Task: estimate the HSE06 result for the (010) face of YHOSe (P21/m, no. 11) (t_film = 13.8 Å).
Answer: calculated Eg 3.38 eV

Q: What does HSE06 give for HfNiAuAl (P-3m1, no. 164)?
A: The calculated Eg is 0.00 eV.

Q: What does r2SCAN+SOC give for the (101) surface of PdAgSn4 (P4/mmm) (11.4 Å film)?
A: The calculated Eg is 0.00 eV.

Task: estimate the BEEF-vdW result for a slab model of the (110) surface of TiV5 (thickness ≈ 14 Å, indexed as {211} in the underlying cubic cell).
Answer: calculated Eg 0.00 eV

Q: What does vdW-DF-cx give for a slab model of the (11-20) surface of MgScIr2Ga2 (~9 Å thick, outermost Ga replaced by Ge)?
A: The calculated Eg is 0.00 eV.

Q: What does vdW-DF2 give for the (110) face of TiFeIrGa (F-43m, no. 216) (t_film = 8.4 Å)?
A: The calculated Eg is 0.00 eV.

Q: What does PBEsol give for the (0001) surface of AcAt3 (P63/m) (7.4 Å film)?
A: The calculated Eg is 2.03 eV.

When Nb3Se12I (P4/mnc) is measured, the band gap is 0.2 eV (295 K, activated electrical transport).
Q: What does HSE06 give for Nb3Se12I (P4/mnc) (remark: doubtful: the cell's symmetry or starting geometry may have kept it from a lower structure)?
A: The calculated Eg is 0.53 eV.